1. rock-salt SnTe (Fm-3m), neutral Te vacancy, 32-atom cell: DFT (LDA) calculated widest gap near the Fermi level 0.369 eV, calculated gap between filled and empty levels 0.369 eV [observed: undoped SnTe (Fm-3m): band gap 0.2 eV]
2. Al$_2$In$_2$PAs$_3$ (R3m), neutral P antisite on the Al site (next to 1 As and 3 P), 32-atom simulation cell, with respect to the elemental phases: revPBE (remark: doubtful: it includes the strain energy of another functional's geometry) formation energy 2.49 eV